Calculated properties

Task: estimate the r2SCAN+SOC result for the (001) facet of ordered PbS0.5Se0.5 (P4/nmm) (12.3 Å thick).
Answer: ionization potential 4.56 eV

Task: estimate the r²SCAN result for the (11-20) facet of Sn2Ge3Se2Te3 (R3m) (8.3 Å thick).
Answer: ionization potential 4.92 eV

Q: What does BEEF-vdW give for the (010) facet of CsSnF2Br (Cm) (10.7 Å thick)?
A: The ionization potential is 5.87 eV.

Q: What does optB88-vdW give for a 2D slab of tin(IV) oxide (P-3m1) (layer count 1)?
A: The ionization potential is 8.47 eV.
When SnO2 (rutile, P42/mnm) is measured, the ionisation energy is 8.5 eV.

Q: What does rev-vdW-DF2 give for the (11-20) surface of RhAl3S6 (R-3) (9.0 Å film)?
A: The ionization potential is 6.21 eV.

Q: What does HISS give for the (100) facet of BaSr3Sb2O (I4mm) (5.0 Å thick)?
A: The ionization potential is 2.68 eV.

Q: What does r2SCAN+D3(BJ) give for a 2D slab of SbSeCl (P3m1) (layer count 1) (remark: doubtful)?
A: The ionization potential is 6.00 eV.

Q: What does HISS give for a 2D slab of In3GaSe3S?
A: The ionization potential is 6.81 eV.

Task: estimate the EV93 result for the (11-20) facet of In2Al2AsSb3 (P3m1) (8.8 Å thick).
Answer: ionization potential 4.66 eV

Q: What does DFT-LDA give for the (11-20) surface of KICl2 (P63/mmc) (12.5 Å film)?
A: The ionization potential is 5.59 eV.

Q: What does HSE give for the (100) surface of GaAl2As3 (Pmn21) (8.0 Å film)?
A: The ionization potential is 5.71 eV.

Q: What does GGA-PBEsol give for a neutral S-site vacancy (site 4 of 4) in a sheet of W2MoS4Te2 (27-atom supercell) (remark: doubtful)?
A: The ionization potential is 4.51 eV.

Task: estimate the MS1 result for the (100) facet of Cd2HgSSe2 (Cmc21) (12.8 Å thick).
Answer: ionization potential 5.71 eV

Q: What does HSE give for the (010) facet of YScO4 (Cm) (7.1 Å thick)?
A: The ionization potential is 5.26 eV.

Q: What does HSE give for the (010) facet of zinc titanium nitride (Pna21) (9.7 Å thick)?
A: The ionization potential is 5.11 eV.

Q: What does optPBE-vdW give for the (010) facet of double perovskite La2NiTiO6 (5.5 Å thick)?
A: The ionization potential is 4.60 eV.

Task: estimate the HSE12 result for the (010) facet of CaBiS2Br (C2/m) (6.0 Å thick).
Answer: ionization potential 6.27 eV

Task: estimate the HISS result for the (001) facet of KAuS3 (C2/c) (13.8 Å thick).
Answer: ionization potential 5.79 eV

Task: estimate the DFT-LDA result for a neutral Se-on-Hf antisite defect (next to 2 S and 4 Se) in a sheet of HfSSe (36-atom supercell).
Answer: ionization potential 6.22 eV

Q: What does r²SCAN give for the (11-20) facet of cadmium monosulfide (R3m) (4.1 Å thick)?
A: The ionization potential is 6.34 eV.
When CdS (P63mc) is measured, the ionisation energy is 7.26 eV (photoemission).

Q: What does r²SCAN give for the (100) surface of K2MgSnTe4 (I-42m) (12.8 Å film)?
A: The ionization potential is 5.73 eV.

Task: estimate the HSE06@PBE result for a (010)-oriented slab of KCNS (about 13 Å thick, with selenium in place of the outermost sulfur).
Answer: ionization potential 6.55 eV

Task: estimate the HSE result for the (010) facet of YAsSe (Pnma) (7.7 Å thick).
Answer: ionization potential 5.28 eV

Q: What does r²SCAN give for the (001) surface of UPb2TeO8 (P21/c) (11.9 Å film)?
A: The ionization potential is 6.13 eV.